{"formula": "orthorhombic Ca3YS4", "sg": "Cmmm", "xc": "r²SCAN", "nearest neighbours (Y–S) [Å]": 2.78, "nearest neighbours (Ca–S) [Å]": 2.82}
{"formula": "rhombohedral AgAu12Al6", "sg": "R-3", "xc": "r²SCAN", "resistivity times mean free path along worst axis [×10⁻¹⁶ Ω m²]": 18.2}
{"formula": "Ag2Cu3F8", "sg": "C2/m", "xc": "r²SCAN", "elastic constant (C46) [GPa]": -3.6}
{"formula": "monoclinic Ca2Ir2Ga3", "sg": "C2/m", "xc": "r²SCAN", "states at Fermi level with spin-orbit coupling [per eV per atom]": 0.41}
{"formula": "monoclinic C4H10ClNO2", "sg": "P21/c", "xc": "r2SCAN+rVV10", "volume [Å³ per atom]": 9, "experiment": "volume = 9.06 Å³/atom (123 K, diffraction)"}
{"formula": "tetragonal MnCoGe", "sg": "P4/nmm", "xc": "r²SCAN", "permittivity at 633 nm (ε1)": 0.85, "permittivity at 633 nm (ε2)": 26}
{"formula": "cubic FeGe2", "sg": "Fm-3m", "xc": "r²SCAN", "permittivity at 633 nm (ε1)": 0.19, "permittivity at 633 nm (ε2)": 27}
{"formula": "monoclinic Ca3CuGa3", "sg": "C2/m", "xc": "r²SCAN", "permittivity at 633 nm (ε1)": -7.3, "permittivity at 633 nm (ε2)": 16}
{"formula": "Ba2NiPdO5", "sg": "Cmc21", "xc": "r2SCAN+U", "log moment slope with log volume": 0.18, "hydrostatic bulk modulus [GPa]": 80.7}
{"formula": "tetragonal Sr2Pd4GeBi3", "sg": "P-4m2", "xc": "r²SCAN", "states at the Fermi level [per eV per atom]": 0.52}
{"formula": "MnPd5Ga", "sg": "P4/mmm", "xc": "r²SCAN", "field gradient Vzz (Mn) [×10²¹ V/m²]": -0.24, "field gradient's asymmetry (Mn)": 0.00, "quadrupole coupling size (Mn) [MHz]": 1.90, "highest NQR line (Mn) [MHz]": 0.570, "field gradient Vzz (Ga) [×10²¹ V/m²]": -1.57, "field gradient's asymmetry (Ga)": 0.00}
{"formula": "tetragonal SrLa4Se5", "sg": "I4/mmm", "xc": "r2SCAN+rVV10", "resistivity times mean free path along worst axis [×10⁻¹⁶ Ω m²]": 29.8}